Simulation summary

Q: What does DFT-r2SCAN give for NiPd2Au (P4/mmm)?
A: The volume is 14.7 Å³/atom.

Q: What does DFT-PBE give for YAu$_{2}$ (P6/mmm, hexagonal)?
A: The volume is 22.0 Å³/atom.

Task: estimate the r2SCAN+rVV10 result for NiPS$_{3}$ (nickel hexathiohypodiphosphate) (C2/m, monoclinic).
Answer: formation energy -0.43 eV/atom

Task: estimate the DFT-PBE result for CePt2B (P6222).
Answer: largest atomic moment 0.74 μB, magnetisation 0.14 T, size of the spin polarisation at Fermi level 73 % and lead of parallel spins over the best other order 6 meV per magnetic atom

Q: What does r2SCAN+U give for Li$_{5}$Fe$_{3}$O$_{8}$ (C2/m, monoclinic)?
A: The density is 3.95 g/cm³ and the energy above competing phases is 27 meV/atom.

Task: estimate the DFT-PBE result for Ba$_{2}$Ge (Fm-3m, cubic).
Answer: volume 43.1 Å³/atom
Measurements on Ba2Ge (Pnma) find a volume of 38.42 Å³/atom (diffraction).

Task: estimate the DFT-r2SCAN result for CsTaO$_{3}$ (cesium metatantalate) (P4mm, tetragonal).
Answer: theoretical band gap 2.84 eV

Q: What does DFT-PBE give for CsPbHfF$_{7}$ (C2/c, monoclinic)?
A: The volume is 17.8 Å³/atom.

Q: What does HSE06 with spin-orbit coupling give for spinel ZnSc$_{2}$Te$_{4}$?
A: The narrowing of HSE06's band gap by spin-orbit coupling is 0.19 eV.

Task: estimate the DFT-r2SCAN result for CoRuSb$_{3}$As (C2/m, monoclinic).
Answer: density 8.47 g/cm³, energy above competing phases 47 meV/atom and cohesive energy 3.79 eV/atom

Task: estimate the DFT-r2SCAN result for NaCuCdI$_{4}$ (I-4, tetragonal).
Answer: net magnetic moment 0.00 μB/atom

Q: What does DFT-r2SCAN give for BeWO$_{4}$ (beryllium tungstate) (P2$_{1}$/c, monoclinic)?
A: The formation energy is -2.49 eV/atom.

Task: estimate the DFT-r2SCAN result for UIrGe (P-62m) (remark: the magnetic order is undecided).
Answer: largest atomic moment 1.98 μB, magnetisation 0.00 T, size of the spin polarisation at Fermi level 0.0 % and lead of parallel spins over the best other order -1.2 meV per magnetic atom
Measurements on UIrGe (TiNiSi type, Pnma) find an ordered moment of 0.36 μB (single crystal, for U, 1.8 K, neutron diffraction).

Task: estimate the DFT-HSE06 result for RbAu$_{2}$Br$_{6}$Cl (Cc, monoclinic).
Answer: theoretical band gap 1.62 eV

Q: What does PBEsol+DMFT at 1200 K give for Mg$_{2}$AlCr$_{3}$O$_{8}$ (R-3m, rhombohedral) (double counting: following, kelvin: 1200)?
A: The magnetic ions' share of the states at the poorer edge of the gap by DMFT, taken as 0 if there is no gap or a wide band sets it is 81 %.

Q: What does DFT-r2SCAN give for AcNi$_{2}$Sn$_{2}$ (P4/nmm, tetragonal)?
A: The formation energy is -0.53 eV/atom.